[DFT-PBE] ordered Cd₀.₅Zn₀.₅S in P3m1, (112̄0) face, 7.9 Å film: E_vac − E_VBM = 6.2 eV
[HSE06@PBE] ordered ZrSe₁.₅S₀.₅, atomically thin sheet: E_vac − E_VBM = 6.2 eV
[DFT (LDA)] C1 Ge5 in P3m1, (112̄0) face, 3.8 Å film: E_vac − E_VBM = 4.9 eV
[DFT (LDA)] wurtzite CdS in P63mc, (11-20) surface, 10.3 Å film: E_vac − E_VBM = 6.2 eV [lab value: CdS (P63mc): ionisation energy 7.26 eV (photoemission)]
[DFT-PBE] rutile-type SiO₂, (110) face, 8.8 Å film: E_vac − E_VBM = 7.7 eV [lab value: SiO2 (amorphous): ionisation energy 9.4 eV]
[revPBE+D3(BJ)] hexagonal CdTe, (112̄0) face, 11.7 Å film: E_vac − E_VBM = 4.9 eV [lab value: CdTe (F-43m): ionisation energy 5.8 eV]
[PBE0@PBE] B1 P1 S4 in I4̄, (100) face, 13.2 Å film: E_vac − E_VBM = 6.5 eV
[rev-vdW-DF2] B1 N1 in P6̄m2, atomically thin sheet, 2 layers (remark: doubtful): E_vac − E_VBM = 6.0 eV
[PBE+D3(BJ)] BiSbTe3 in P21/m, sheet, 1 layer: E_vac − E_VBM = 5.1 eV
[r2SCAN+D4] hexagonal Rb3Sb in P63/mmc, (0001) surface, 22.3 Å film: E_vac − E_VBM = 2.1 eV [lab value: Rb3Sb (P63/mmc): ionisation energy 2.2 eV (film, effective photoemission threshold of photocathode)]
[DFT-PBEsol] Ca1 O4 Se1 in I4₁/a, (001) face, 11.6 Å film: E_vac − E_VBM = 7.6 eV
[DFT (LDA)] Ga1 In2 P3 in P3m1, (112̄0) face, 8.1 Å film: E_vac − E_VBM = 5.5 eV